Computed values

| compound | symmetry | system | experiment | method | average volume per atom [A^3/atom] |
|---|---|---|---|---|---|
| aluminium niobate | No. 65 | (010)-plane biaxial strain: +1.6% | - | MACE-MPA-0 (machine-learned potential) | 10.9 |
| ScAlGa2N4 | No. 6 | - | - | DFT-PBEsol | 11.8 |
| BiTaSe4 | P-6m2 | -0.75% biaxial strain in the (0001) plane | - | PBE+D3(BJ) | 23.8 |
| SnGeSi4N8 | No. 6 | (001)-plane biaxial strain: +1.5% | - | GFN1-xTB (tight binding) | 11.9 |
| HfTi3Si2Ge2 | No. 6 | (001)-plane biaxial strain: -0.75% | - | PET-OMAD-S (machine-learned potential) | 15.5 |
| NaLaSn2O6 | No. 225 | at a pressure of 12 GPa | - | DFT-r2SCAN | 12.3 |
| Mo3Ir3Ge2Si | No. 174 | - | - | DFT-PBEsol | 14.6 |
| fluorite-type strontium fluoride | - | - | volume 16.26 Å³/atom (diffraction) | PET-OMat-S (machine-learned potential) | 16.8 |